Relaxed structures from a DFT study of Ag on Ga's site in GaSb (F-43m)

They can include metastable forms and reference structures, such as a clean host or a free molecule. Learned potentials proposed many of the starting structures, and made any amorphous part.

A periodic cell (AgGa26Sb27, charge -2), relaxed in r2SCAN+rVV10:
54
Lattice="9.157 0 -9.157 0 9.157 -9.157 9.157 9.157 0" pbc="T T T"
Ga 12.194 12.191 -18.267
Ga 15.276 15.275 -18.251
Sb 10.663 10.676 -16.808
Sb 13.728 13.725 -16.797
Sb 16.781 16.804 -16.777
Ga 12.186 9.212 -15.284
Ga 9.199 12.187 -15.279
Ga 12.209 15.24 -15.26
Ga 18.255 15.276 -15.27
Ga 15.258 18.263 -15.259
Ga 15.247 12.206 -15.246
Sb 10.678 7.636 -13.759
Sb 7.619 10.69 -13.752
Sb 13.736 10.653 -13.736
Sb 10.67 13.721 -13.747
Sb 16.795 13.727 -13.729
Sb 13.733 16.774 -13.735
Ga 12.205 6.124 -12.201
Ga 9.154 9.16 -12.225
Ga 15.286 9.207 -12.185
Ga 6.12 12.221 -12.193
Ga 12.223 12.205 -12.226
Ga 18.269 12.191 -12.194
Ga 15.263 15.245 -12.209
Ga 9.224 15.272 -12.195
Ga 12.213 18.264 -12.205
Sb 10.688 4.564 -10.689
Sb 7.631 7.631 -10.684
Sb 13.762 7.634 -10.675
Sb 4.564 10.692 -10.691
Sb 10.683 10.685 -10.684
Sb 16.8 10.682 -10.667
Sb 13.739 13.729 -10.679
Sb 7.639 13.773 -10.675
Sb 10.692 16.803 -10.688
Ga 9.157 6.086 -9.156
Ga 6.091 9.159 -9.158
Ga 12.225 9.159 -9.153
Ga 9.161 12.226 -9.153
Ga 15.271 12.194 -9.204
Ga 12.202 15.277 -9.213
Ag 9.154 18.304 -9.159
Sb 7.622 4.563 -7.627
Sb 4.557 7.635 -7.633
Sb 10.683 7.63 -7.63
Sb 7.631 10.686 -7.629
Sb 13.75 10.692 -7.621
Sb 10.68 13.775 -7.633
Ga 6.114 6.124 -6.106
Ga 9.161 9.159 -6.087
Ga 12.197 12.219 -6.114
Sb 4.579 4.587 -4.577
Sb 7.641 7.633 -4.55
Sb 10.693 10.689 -4.559

A periodic cell (AgGa26Sb27), relaxed in r2SCAN+rVV10:
54
Lattice="9.157 0 -9.157 0 9.157 -9.157 9.157 9.157 0" pbc="T T T"
Ga 12.173 12.198 -18.277
Sb 10.639 10.63 -16.824
Sb 13.701 13.72 -16.794
Sb 16.779 16.688 -16.785
Ga 12.18 9.214 -15.285
Ga 9.193 12.2 -15.293
Ga 15.237 12.217 -15.263
Ga 18.299 15.244 -15.246
Sb 10.686 7.624 -13.754
Sb 7.638 10.676 -13.752
Sb 13.72 10.662 -13.75
Sb 10.677 13.719 -13.768
Sb 16.763 13.724 -13.729
Sb 13.722 16.796 -13.748
Ga 6.092 6.128 -12.218
Ga 12.204 6.115 -12.208
Ga 9.162 9.153 -12.221
Ga 15.265 9.218 -12.211
Ga 12.209 12.216 -12.231
Ga 18.255 12.22 -12.197
Sb 10.677 4.558 -10.692
Sb 7.628 7.631 -10.685
Sb 13.748 7.63 -10.698
Sb 16.796 10.647 -10.681
Sb 4.556 10.674 -10.673
Sb 10.681 10.682 -10.691
Sb 7.617 13.722 -10.696
Sb 13.742 13.724 -10.703
Sb 10.678 16.689 -10.698
Ga 9.149 6.092 -9.164
Ga 15.24 6.09 -9.153
Ga 6.091 9.152 -9.152
Ga 12.214 9.155 -9.171
Ga 9.151 12.216 -9.162
Ga 15.277 12.216 -9.213
Ga 12.216 15.248 -9.169
Ag 9.133 18.25 -9.181
Sb 13.747 10.681 -7.657
Sb 7.622 4.558 -7.635
Sb 4.554 7.627 -7.628
Sb 10.666 7.635 -7.648
Sb 7.62 10.682 -7.632
Sb 10.685 13.718 -7.627
Ga 6.133 0.012 -6.145
Ga 6.102 6.117 -6.113
Ga 12.195 6.122 -6.118
Ga 9.143 9.156 -6.102
Ga 12.212 12.2 -6.102
Sb 4.575 4.572 -4.582
Sb 7.617 7.628 -4.57
Sb 10.655 10.684 -4.57
Ga 6.093 3.042 -3.059
Ga 9.161 6.086 -3.079
Ga 12.164 9.17 -3.027

A periodic cell (AgGa26Sb27, atomic moments summing to 1.1 μB), relaxed in r2SCAN+rVV10:
54
Lattice="9.157 0 -9.157 0 9.157 -9.157 9.157 9.157 0" pbc="T T T"
Ga 12.198 12.188 -18.284
Sb 10.695 10.641 -16.774
Sb 13.727 13.725 -16.789
Sb 16.74 16.775 -16.751
Ga 9.147 6.128 -15.256
Ga 12.216 9.191 -15.255
Ga 9.191 12.188 -15.272
Ga 15.262 12.216 -15.261
Sb 10.689 7.636 -13.734
Sb 7.633 10.69 -13.729
Sb 13.732 10.689 -13.738
Sb 10.681 13.727 -13.741
Sb 16.786 13.728 -13.729
Sb 13.736 16.763 -13.733
Ga 6.115 6.104 -12.197
Ga 12.204 6.106 -12.202
Ga 9.159 9.159 -12.209
Ga 15.243 9.18 -12.228
Ga 12.208 12.216 -12.209
Ga 18.3 12.196 -12.195
Sb 10.685 4.558 -10.675
Sb 7.637 7.632 -10.677
Sb 13.733 7.634 -10.685
Sb 16.756 10.647 -10.717
Sb 4.585 10.689 -10.68
Sb 10.681 10.688 -10.68
Sb 13.741 13.726 -10.684
Sb 7.637 13.76 -10.675
Sb 10.719 16.775 -10.732
Ga 3.055 6.127 -9.16
Ga 9.159 6.092 -9.155
Ga 6.106 9.159 -9.155
Ga 12.209 9.159 -9.156
Ga 9.158 12.223 -9.155
Ga 15.276 12.195 -9.165
Ag 9.151 18.296 -9.162
Ga 15.256 6.121 -9.143
Sb 7.64 4.558 -7.627
Sb 4.581 7.636 -7.624
Sb 10.68 7.63 -7.633
Sb 7.633 10.688 -7.631
Sb 13.73 10.687 -7.63
Sb 10.677 13.758 -7.634
Ga 6.09 0.018 -6.083
Ga 3.048 3.074 -6.108
Ga 6.113 6.105 -6.108
Ga 12.204 6.099 -6.11
Ga 9.157 9.159 -6.103
Sb 4.58 4.583 -4.576
Sb 7.628 7.634 -4.579
Sb 10.683 10.689 -4.583
Ga 3.073 0.019 -3.067
Ga 9.172 6.12 -3.058
Ga 6.116 3.073 -3.041

A periodic cell (AgGa26Sb27, charge -1, atomic moments summing to 0.6 μB), relaxed in r2SCAN+rVV10:
54
Lattice="9.157 0 -9.157 0 9.157 -9.157 9.157 9.157 0" pbc="T T T"
Ga 12.194 12.211 -18.261
Ga 15.271 15.274 -18.278
Sb 10.669 10.673 -16.795
Sb 13.733 13.736 -16.787
Sb 16.79 16.757 -16.771
Ga 6.121 9.159 -15.272
Ga 12.193 9.218 -15.272
Ga 9.203 12.209 -15.274
Ga 18.29 15.268 -15.25
Ga 15.251 12.212 -15.248
Sb 10.691 7.638 -13.744
Sb 7.638 10.694 -13.742
Sb 13.74 10.662 -13.731
Sb 10.682 13.734 -13.739
Sb 16.788 13.733 -13.726
Sb 13.736 16.791 -13.734
Ga 6.106 6.109 -12.205
Ga 12.214 6.127 -12.192
Ga 3.043 9.159 -12.19
Ga 9.161 9.16 -12.216
Ga 15.292 9.223 -12.182
Ga 6.116 12.222 -12.195
Ga 12.222 12.211 -12.221
Ga 18.271 12.212 -12.189
Ga 9.199 15.272 -12.202
Sb 10.688 4.569 -10.682
Sb 7.633 7.636 -10.678
Sb 13.764 7.644 -10.679
Sb 4.569 10.697 -10.67
Sb 10.685 10.688 -10.681
Sb 16.813 10.677 -10.658
Sb 13.742 13.733 -10.682
Sb 7.639 13.756 -10.676
Sb 10.697 16.757 -10.682
Ga 9.158 6.094 -9.154
Ga 12.222 9.16 -9.156
Ga 15.279 12.211 -9.198
Ga 12.217 15.269 -9.177
Ag 0.008 9.14 -9.148
Ga 6.096 9.159 -9.149
Ga 9.163 12.224 -9.149
Sb 7.629 4.569 -7.624
Sb 4.565 7.639 -7.618
Sb 10.681 7.636 -7.631
Sb 7.632 10.687 -7.628
Sb 13.747 10.695 -7.635
Sb 10.69 13.751 -7.622
Ga 3.057 3.063 -6.098
Ga 6.12 6.127 -6.098
Ga 12.21 6.106 -6.104
Ga 9.159 9.161 -6.089
Sb 4.585 4.591 -4.57
Sb 10.679 10.696 -4.562
Sb 7.637 7.642 -4.549

A periodic cell (AgGa63Sb64), relaxed in r2SCAN+rVV10:
128
Lattice="-12.2093 0 12.2093 0 12.2093 12.2093 -12.2093 12.2093 0" pbc="T T T"
Ga -15.221 12.208 3.014
Ga -9.155 6.102 3.055
Sb -4.575 4.574 4.576
Sb -7.63 7.631 4.579
Sb -10.677 10.687 4.562
Sb -13.716 13.737 4.557
Ga -6.105 0.013 6.105
Ga -12.213 6.103 6.109
Ga -6.105 6.107 6.105
Ga -15.258 9.17 6.103
Ga -9.164 9.167 6.1
Ga -12.204 12.208 6.093
Ga -15.253 15.255 6.094
Sb -7.633 4.574 7.635
Sb -10.684 7.628 7.631
Sb -4.578 7.631 7.631
Sb -13.732 10.689 7.63
Sb -7.627 10.681 7.628
Sb -16.788 13.732 7.632
Sb -10.683 13.735 7.628
Sb -13.736 16.783 7.624
Ga -15.268 6.119 9.153
Ga -9.165 6.104 9.166
Ga -3.054 6.101 9.155
Ga -18.318 9.171 9.162
Ga -12.21 9.159 9.156
Ga -6.097 9.17 9.166
Ga -15.261 12.209 9.159
Ga -9.153 12.213 9.154
Ga -18.327 15.253 9.167
Ga -12.207 15.264 9.154
Sb -10.687 4.559 10.688
Sb -13.733 7.633 10.686
Sb -7.629 7.629 10.684
Sb -16.789 10.689 10.688
Sb -10.682 10.684 10.683
Sb -4.556 10.69 10.676
Sb -19.866 13.735 10.703
Sb -13.735 13.737 10.684
Sb -7.626 13.734 10.684
Sb -16.796 16.782 10.683
Sb -10.682 16.789 10.683
Sb -13.742 19.834 10.677
Ga -18.31 6.102 12.206
Ga -12.209 6.1 12.21
Ga -6.11 6.101 12.212
Ga -15.262 9.159 12.209
Ga -9.155 9.159 12.211
Ga -18.328 12.208 12.216
Ga -12.209 12.211 12.209
Ga -6.089 12.209 12.204
Ga -15.265 15.264 12.212
Ga -9.153 15.264 12.208
Ga -12.209 18.324 12.21
Ga -15.27 21.357 12.224
Ag -12.216 24.393 12.203
Ga -21.384 15.267 12.262
Sb -13.73 4.558 13.732
Sb -16.788 7.629 13.735
Sb -10.686 7.632 13.733
Sb -19.862 10.689 13.742
Sb -13.736 10.684 13.737
Sb -7.628 10.689 13.731
Sb -22.908 13.716 13.727
Sb -16.791 13.735 13.736
Sb -10.683 13.737 13.736
Sb -4.553 13.737 13.716
Sb -19.84 16.794 13.741
Sb -13.736 16.789 13.736
Sb -7.623 16.783 13.737
Sb -16.808 19.824 13.737
Sb -10.677 19.836 13.742
Sb -13.728 22.82 13.734
Ga -24.365 15.27 15.248
Ga -15.253 6.103 15.253
Ga -9.152 6.117 15.266
Ga -18.321 9.168 15.254
Ga -12.208 9.159 15.264
Ga -6.102 9.17 15.258
Ga -15.265 12.213 15.266
Ga -9.157 12.21 15.261
Ga -21.379 12.268 15.254
Ga -18.32 15.265 15.267
Ga -12.211 15.264 15.265
Ga -6.091 15.254 15.252
Ga -15.265 18.321 15.265
Ga -12.224 21.354 15.276
Sb -13.735 7.628 16.788
Sb -16.791 10.68 16.79
Sb -10.686 10.689 16.789
Sb -19.832 13.729 16.797
Sb -13.735 13.735 16.792
Sb -7.63 13.733 16.788
Sb -22.887 16.795 16.79
Sb -16.791 16.787 16.79
Sb -10.682 16.784 16.795
Sb -13.738 19.823 16.808
Sb -19.838 19.851 16.789
Sb -16.778 22.896 16.778
Ga -12.206 6.1 18.307
Ga -15.254 9.168 18.319
Ga -9.16 9.169 18.315
Ga -18.316 12.221 18.312
Ga -12.213 12.209 18.327
Ga -21.361 15.266 18.31
Ga -15.268 15.267 18.319
Ga -9.165 15.255 18.326
Ga -18.314 18.324 18.314
Sb -16.799 13.73 19.828
Sb -19.837 16.788 19.838
Sb -13.742 16.8 19.835
Sb -22.89 19.821 19.818
Sb -16.791 19.853 19.839
Sb -19.851 22.896 19.85
Sb -13.741 10.688 19.858
Sb -10.703 13.74 19.863
Ga -9.199 12.208 21.404
Ga -15.252 12.271 21.37
Ga -18.309 15.267 21.361
Ga -12.263 15.276 21.378
Ga -21.363 18.321 21.364
Ga -24.404 21.352 21.351
Sb -13.724 13.723 22.897
Sb -16.79 16.797 22.887
Sb -19.822 19.825 22.892
Sb -22.902 22.819 22.893
Ga -15.245 15.271 24.366
Ga -21.359 21.359 24.404

A periodic cell (AgGa63Sb64, charge -1, atomic moments summing to 0.6 μB), relaxed in r2SCAN+rVV10:
128
Lattice="-12.2093 0 12.2093 0 12.2093 12.2093 -12.2093 12.2093 0" pbc="T T T"
Ag -12.208 12.207 0.001
Sb -4.577 4.581 4.577
Sb -7.633 7.638 4.577
Sb -10.684 10.695 4.557
Sb -13.724 13.744 4.556
Ga -6.105 0.005 6.105
Ga -6.105 6.112 6.105
Ga -15.262 9.162 6.104
Ga -9.169 9.174 6.097
Ga -12.209 12.212 6.09
Ga -15.253 15.257 6.095
Sb -7.633 4.581 7.633
Sb -10.684 7.633 7.628
Sb -4.576 7.638 7.633
Sb -13.733 10.69 7.629
Sb -7.627 10.686 7.628
Sb -16.789 13.738 7.63
Sb -10.684 13.739 7.626
Sb -13.737 16.792 7.627
Ga -15.265 6.109 9.154
Ga -9.167 6.105 9.167
Ga -18.316 9.162 9.159
Ga -12.212 9.158 9.156
Ga -6.095 9.175 9.17
Ga -15.262 12.21 9.157
Ga -9.153 12.216 9.153
Ga -18.325 15.257 9.167
Ga -12.207 15.267 9.154
Ga -15.256 18.322 9.164
Sb -10.686 4.564 10.687
Sb -13.733 7.633 10.686
Sb -7.628 7.633 10.684
Sb -16.791 10.691 10.687
Sb -10.682 10.687 10.682
Sb -4.553 10.694 10.684
Sb -19.865 13.743 10.696
Sb -13.736 13.741 10.684
Sb -7.625 13.738 10.685
Sb -16.792 16.791 10.682
Sb -10.684 16.796 10.684
Sb -13.737 19.858 10.682
Ga -12.21 6.096 12.21
Ga -15.264 9.159 12.208
Ga -9.156 9.159 12.211
Ga -18.331 12.212 12.211
Ga -12.21 12.211 12.209
Ga -6.088 12.212 12.209
Ga -15.265 15.267 12.213
Ga -9.154 15.267 12.206
Ga -18.315 18.315 12.216
Ga -12.21 18.333 12.21
Ga -15.26 21.372 12.243
Ga -21.379 15.269 12.261
Sb -13.733 4.564 13.734
Sb -16.791 7.633 13.735
Sb -10.686 7.634 13.733
Sb -19.866 10.695 13.737
Sb -13.737 10.687 13.737
Sb -7.629 10.691 13.732
Sb -22.898 13.737 13.733
Sb -16.793 13.738 13.735
Sb -10.684 13.741 13.735
Sb -4.554 13.743 13.725
Sb -19.835 16.801 13.737
Sb -13.735 16.796 13.735
Sb -7.627 16.791 13.737
Sb -16.802 19.833 13.735
Sb -10.683 19.858 13.738
Sb -13.731 22.862 13.737
Ga -15.238 24.404 15.24
Ga -15.253 6.105 15.252
Ga -9.155 6.111 15.264
Ga -18.323 9.174 15.25
Ga -12.208 9.159 15.264
Ga -6.104 9.163 15.26
Ga -15.266 12.216 15.266
Ga -9.157 12.211 15.262
Ga -21.378 12.269 15.253
Ga -24.368 15.269 15.251
Ga -18.321 15.267 15.268
Ga -12.213 15.267 15.265
Ga -6.095 15.257 15.252
Ga -15.266 18.322 15.267
Ga -9.164 18.322 15.255
Ga -12.243 21.369 15.267
Sb -13.735 7.633 16.791
Sb -16.791 10.686 16.791
Sb -10.686 10.691 16.79
Sb -19.831 13.733 16.798
Sb -13.734 13.738 16.794
Sb -7.63 13.739 16.788
Sb -22.891 16.802 16.794
Sb -16.788 16.789 16.789
Sb -10.682 16.792 16.792
Sb -19.84 19.847 16.787
Sb -13.736 19.831 16.804
Sb -16.787 22.897 16.786
Ga -15.249 9.175 18.324
Ga -9.158 9.162 18.314
Ga -18.313 12.224 18.315
Ga -12.21 12.212 18.331
Ga -21.361 15.267 18.308
Ga -15.267 15.268 18.321
Ga -9.167 15.258 18.324
Ga -24.412 18.315 18.312
Ga -18.314 18.319 18.314
Ga -12.217 18.314 18.316
Sb -16.795 13.733 19.833
Sb -19.839 16.789 19.84
Sb -13.736 16.801 19.835
Sb -22.892 19.831 19.825
Sb -16.788 19.846 19.841
Sb -19.842 22.897 19.842
Sb -13.735 10.694 19.866
Sb -10.694 13.744 19.865
Ga -15.249 12.27 21.378
Ga -18.307 15.267 21.362
Ga -12.261 15.269 21.379
Ga -21.362 18.322 21.362
Ga -24.383 21.369 21.364
Ga -21.39 24.405 21.389
Sb -13.728 13.735 22.899
Sb -16.792 16.8 22.893
Sb -19.827 19.833 22.894
Sb -22.895 22.861 22.894
Ga -15.248 15.267 24.369
Ga -18.313 18.314 24.412
Ga -21.366 21.371 24.388

A periodic cell (AgGa63Sb64, charge -2), relaxed in r2SCAN+rVV10:
128
Lattice="-12.2093 0 12.2093 0 12.2093 12.2093 -12.2093 12.2093 0" pbc="T T T"
Sb -10.688 10.688 4.55
Sb -13.736 13.732 4.548
Sb -4.577 4.578 4.577
Sb -7.633 7.635 4.576
Ga -6.104 6.108 6.105
Ga -9.171 9.173 6.092
Ga -12.212 12.211 6.084
Ga -15.248 15.251 6.093
Sb -7.632 4.579 7.632
Sb -10.678 7.629 7.627
Sb -4.575 7.635 7.633
Sb -13.735 10.684 7.624
Sb -7.628 10.679 7.629
Sb -16.79 13.741 7.628
Sb -10.685 13.735 7.625
Sb -13.739 16.792 7.629
Ga -9.17 6.096 9.17
Ga -12.212 9.153 9.153
Ga -6.092 9.173 9.171
Ga -15.266 12.207 9.153
Ga -9.153 12.213 9.153
Ga -18.325 15.251 9.17
Ga -12.206 15.268 9.153
Ga -15.247 18.33 9.172
Sb -10.685 4.552 10.686
Sb -13.735 7.625 10.684
Sb -7.627 7.629 10.679
Sb -16.794 10.684 10.683
Sb -10.681 10.681 10.681
Sb -4.549 10.687 10.688
Sb -19.867 13.733 10.684
Sb -13.737 13.738 10.681
Sb -7.625 13.734 10.685
Sb -16.789 16.792 10.679
Sb -10.684 16.795 10.684
Sb -13.73 19.872 10.688
Ga -12.209 6.085 12.21
Ga -15.266 9.153 12.207
Ga -9.153 9.153 12.213
Ga -18.334 12.211 12.209
Ga -12.209 12.21 12.21
Ga -6.084 12.21 12.211
Ga -15.265 15.268 12.213
Ga -9.153 15.267 12.207
Ga -18.315 18.314 12.219
Ga -12.208 18.337 12.211
Ag -12.21 24.414 12.209
Ga -21.379 15.248 12.262
Ga -15.251 21.378 12.265
Sb -13.732 4.551 13.732
Sb -16.791 7.629 13.739
Sb -10.683 7.625 13.735
Sb -19.868 10.688 13.731
Sb -13.737 10.681 13.738
Sb -7.624 10.683 13.736
Sb -22.894 13.727 13.731
Sb -16.793 13.735 13.734
Sb -10.681 13.738 13.738
Sb -4.55 13.731 13.736
Sb -19.833 16.793 13.729
Sb -13.734 16.795 13.734
Sb -7.628 16.792 13.739
Sb -16.795 19.831 13.732
Sb -10.686 19.872 13.733
Sb -13.73 22.893 13.731
Ga -15.249 6.095 15.249
Ga -18.326 9.173 15.248
Ga -24.367 15.246 15.247
Ga -6.094 15.251 15.249
Ga -9.171 18.329 15.248
Ga -12.206 9.153 15.267
Ga -15.265 12.213 15.267
Ga -9.153 12.207 15.267
Ga -21.377 12.262 15.251
Ga -18.319 15.265 15.266
Ga -12.212 15.267 15.267
Ga -21.364 18.305 15.265
Ga -15.267 18.318 15.268
Ga -18.309 21.36 15.267
Ga -12.264 21.379 15.251
Ga -15.252 24.36 15.251
Sb -13.739 7.629 16.791
Sb -16.79 10.679 16.791
Sb -10.683 10.684 16.795
Sb -19.832 13.732 16.796
Sb -13.732 13.734 16.794
Sb -7.627 13.74 16.791
Sb -22.9 16.792 16.794
Sb -16.787 16.785 16.788
Sb -10.679 16.792 16.79
Sb -19.842 19.839 16.786
Sb -13.731 19.831 16.795
Sb -16.798 22.897 16.797
Ga -15.247 9.173 18.327
Ga -18.314 12.219 18.314
Ga -12.207 12.211 18.337
Ga -21.363 15.265 18.308
Ga -15.265 15.264 18.32
Ga -9.17 15.251 18.325
Ga -24.409 18.314 18.314
Ga -18.314 18.314 18.314
Ga -12.219 18.314 18.315
Ga -21.362 21.361 18.32
Ga -15.267 21.36 18.309
Ga -18.315 24.411 18.315
Sb -16.796 13.732 19.832
Sb -19.84 16.785 19.84
Sb -13.73 16.793 19.833
Sb -22.896 19.831 19.834
Sb -16.785 19.839 19.843
Sb -19.831 22.897 19.832
Sb -13.73 10.687 19.87
Sb -10.682 13.733 19.87
Ga -15.25 12.262 21.378
Ga -12.261 15.249 21.38
Ga -18.308 15.265 21.363
Ga -21.36 18.318 21.361
Ga -15.265 18.305 21.365
Ga -24.363 21.378 21.379
Ga -18.319 21.36 21.363
Ga -21.376 24.362 21.378
Sb -13.731 13.729 22.894
Sb -16.794 16.792 22.899
Sb -19.834 19.832 22.898
Sb -22.897 22.896 22.898
Ga -15.248 15.246 24.368
Ga -18.313 18.314 24.409
Ga -21.378 21.38 24.365

A periodic cell (AgGa26Sb27, charge -1, net moment 1 μB), relaxed in HSE06:
54
Lattice="9.157 0 -9.157 0 9.157 -9.157 9.157 9.157 0" pbc="T T T"
Ga 12.192 12.208 -18.26
Ga 15.265 15.267 -18.283
Sb 10.673 10.676 -16.792
Sb 13.73 13.735 -16.787
Sb 16.788 16.741 -16.769
Ga 12.195 9.219 -15.273
Ga 9.207 12.209 -15.276
Ga 9.14 6.106 -15.246
Ga 15.25 12.215 -15.246
Sb 10.694 7.642 -13.747
Sb 7.644 10.7 -13.741
Sb 13.738 10.667 -13.732
Sb 10.684 13.734 -13.742
Sb 16.789 13.734 -13.724
Sb 13.736 16.797 -13.733
Ga 6.107 6.11 -12.205
Ga 12.211 6.126 -12.194
Ga 9.162 9.158 -12.214
Ga 15.287 9.223 -12.185
Ga 6.112 12.217 -12.199
Ga 12.225 12.215 -12.22
Ga 18.271 12.214 -12.187
Ga 9.191 15.265 -12.208
Sb 10.691 4.57 -10.681
Sb 7.635 7.637 -10.675
Sb 13.762 7.645 -10.681
Sb 4.571 10.699 -10.666
Sb 10.69 10.691 -10.684
Sb 16.807 10.681 -10.666
Sb 13.745 13.735 -10.68
Sb 7.636 13.751 -10.678
Sb 10.698 16.741 -10.684
Ga 3.064 6.107 -9.17
Ga 9.158 6.091 -9.153
Ga 12.223 9.16 -9.156
Ga 9.163 12.22 -9.15
Ga 15.283 12.212 -9.199
Ag 9.162 18.298 -9.151
Ga 6.097 9.159 -9.147
Sb 7.629 4.57 -7.621
Sb 4.565 7.642 -7.618
Sb 10.681 7.637 -7.632
Sb 7.63 10.692 -7.622
Sb 13.751 10.698 -7.637
Sb 10.69 13.747 -7.621
Ga 6.128 0.009 -6.118
Ga 3.06 3.059 -6.096
Ga 6.118 6.127 -6.101
Ga 12.211 6.107 -6.103
Ga 9.159 9.16 -6.089
Sb 4.585 4.595 -4.57
Sb 7.633 7.644 -4.551
Sb 10.676 10.7 -4.561
Ga 3.038 0.01 -3.027

A periodic cell (AgGa26Sb27, charge -2), relaxed in HSE06:
54
Lattice="9.157 0 -9.157 0 9.157 -9.157 9.157 9.157 0" pbc="T T T"
Ga 12.194 12.191 -18.267
Ga 15.276 15.275 -18.251
Sb 10.663 10.676 -16.808
Sb 13.728 13.725 -16.797
Sb 16.781 16.804 -16.777
Ga 12.186 9.212 -15.284
Ga 9.199 12.187 -15.279
Ga 12.209 15.24 -15.26
Ga 18.255 15.276 -15.27
Ga 15.258 18.263 -15.259
Ga 15.247 12.206 -15.246
Sb 10.678 7.636 -13.759
Sb 7.619 10.69 -13.752
Sb 13.736 10.653 -13.736
Sb 10.67 13.721 -13.747
Sb 16.795 13.727 -13.729
Sb 13.733 16.774 -13.735
Ga 12.205 6.124 -12.201
Ga 9.154 9.16 -12.225
Ga 15.286 9.207 -12.185
Ga 6.12 12.221 -12.193
Ga 12.223 12.205 -12.226
Ga 18.269 12.191 -12.194
Ga 15.263 15.245 -12.209
Ga 9.224 15.272 -12.195
Ga 12.213 18.264 -12.205
Sb 10.688 4.564 -10.689
Sb 7.631 7.631 -10.684
Sb 13.762 7.634 -10.675
Sb 4.564 10.692 -10.691
Sb 10.683 10.685 -10.684
Sb 16.8 10.682 -10.667
Sb 13.739 13.729 -10.679
Sb 7.639 13.773 -10.675
Sb 10.692 16.803 -10.688
Ga 9.157 6.086 -9.156
Ga 6.091 9.159 -9.158
Ga 12.225 9.159 -9.153
Ga 9.161 12.226 -9.153
Ga 15.271 12.194 -9.204
Ga 12.202 15.277 -9.213
Ag 9.154 18.304 -9.159
Sb 7.622 4.563 -7.627
Sb 4.557 7.635 -7.633
Sb 10.683 7.63 -7.63
Sb 7.631 10.686 -7.629
Sb 13.75 10.692 -7.621
Sb 10.68 13.775 -7.633
Ga 6.114 6.124 -6.106
Ga 9.161 9.159 -6.087
Ga 12.197 12.219 -6.114
Sb 4.579 4.587 -4.577
Sb 7.641 7.633 -4.55
Sb 10.693 10.689 -4.559

A periodic cell (AgGa26Sb27, net moment 2 μB), relaxed in HSE06:
54
Lattice="9.157 0 -9.157 0 9.157 -9.157 9.157 9.157 0" pbc="T T T"
Ga 12.195 12.188 -18.281
Sb 10.702 10.646 -16.765
Sb 13.728 13.727 -16.788
Sb 16.73 16.761 -16.743
Ga 9.158 6.126 -15.252
Ga 12.218 9.188 -15.254
Ga 9.195 12.188 -15.274
Sb 10.695 7.641 -13.731
Sb 7.64 10.698 -13.728
Sb 13.731 10.692 -13.738
Sb 10.681 13.728 -13.74
Sb 16.788 13.728 -13.73
Sb 13.735 16.768 -13.735
Ga 6.116 6.104 -12.196
Ga 12.201 6.1 -12.201
Ga 9.159 9.156 -12.208
Ga 15.24 9.175 -12.23
Ga 12.207 12.213 -12.209
Ga 18.305 12.195 -12.196
Sb 10.685 4.557 -10.674
Sb 7.641 7.63 -10.673
Sb 13.731 7.634 -10.691
Sb 4.586 10.696 -10.673
Sb 10.68 10.689 -10.68
Sb 16.747 10.654 -10.727
Sb 13.741 13.727 -10.682
Sb 7.635 13.757 -10.679
Sb 10.726 16.761 -10.742
Ga 3.059 6.127 -9.15
Ga 9.16 6.087 -9.154
Ga 15.251 6.116 -9.153
Ga 6.106 9.156 -9.154
Ga 12.209 9.155 -9.159
Ga 9.156 12.222 -9.157
Ga 15.276 12.194 -9.159
Sb 7.642 4.557 -7.626
Sb 4.585 7.64 -7.618
Sb 10.678 7.631 -7.635
Sb 7.634 10.688 -7.632
Sb 13.724 10.691 -7.631
Sb 10.678 13.756 -7.634
Ga 6.091 0.033 -6.082
Ga 3.05 3.076 -6.105
Ga 6.114 6.1 -6.111
Ga 12.202 6.098 -6.111
Ga 9.155 9.155 -6.104
Ga 6.105 12.213 -6.106
Sb 4.581 4.588 -4.575
Sb 7.622 7.635 -4.581
Sb 10.682 10.692 -4.589
Ga 3.073 0.033 -3.066
Ga 9.163 6.115 -3.064
Ga 6.112 3.07 -3.044
Ag 9.152 9.146 -0.004

A periodic cell (AgGa26Sb27), relaxed in HSE06:
54
Lattice="9.157 0 -9.157 0 9.157 -9.157 9.157 9.157 0" pbc="T T T"
Ga 12.189 12.208 -18.261
Sb 10.663 10.646 -16.801
Sb 13.72 13.732 -16.783
Sb 16.783 16.7 -16.773
Ga 12.197 9.218 -15.271
Ga 9.211 12.21 -15.279
Ga 15.251 12.22 -15.253
Ga 9.151 6.104 -15.238
Sb 10.694 7.637 -13.743
Sb 7.655 10.691 -13.738
Sb 13.733 10.674 -13.737
Sb 10.689 13.732 -13.748
Sb 16.777 13.733 -13.721
Sb 13.734 16.795 -13.736
Ga 6.109 6.127 -12.202
Ga 12.206 6.114 -12.201
Ga 9.166 9.156 -12.209
Ga 15.27 9.218 -12.202
Ga 12.219 12.22 -12.217
Ga 18.262 12.217 -12.194
Sb 10.686 4.554 -10.685
Sb 7.643 7.632 -10.671
Sb 13.747 7.638 -10.692
Sb 4.574 10.689 -10.658
Sb 10.684 10.691 -10.682
Sb 16.8 10.655 -10.678
Sb 7.625 13.736 -10.689
Sb 13.75 13.732 -10.69
Sb 10.693 16.7 -10.694
Ga 3.069 6.107 -9.159
Ga 9.159 6.084 -9.155
Ga 15.248 6.107 -9.15
Ga 12.212 9.156 -9.164
Ga 9.158 12.226 -9.155
Ga 15.28 12.213 -9.204
Ag 9.149 18.283 -9.163
Ga 6.105 9.156 -9.147
Sb 13.743 10.688 -7.652
Sb 7.629 4.555 -7.626
Sb 4.57 7.639 -7.619
Sb 10.673 7.633 -7.639
Sb 7.631 10.692 -7.629
Sb 10.691 13.734 -7.621
Ga 6.137 0.043 -6.131
Ga 3.059 3.056 -6.099
Ga 6.111 6.114 -6.108
Ga 12.205 6.123 -6.109
Ga 9.15 9.156 -6.101
Sb 4.58 4.581 -4.576
Sb 7.621 7.637 -4.568
Sb 10.662 10.69 -4.572
Ga 6.103 3.055 -3.053
Ga 9.164 6.104 -3.07
Ga 3.023 0.044 -3.021
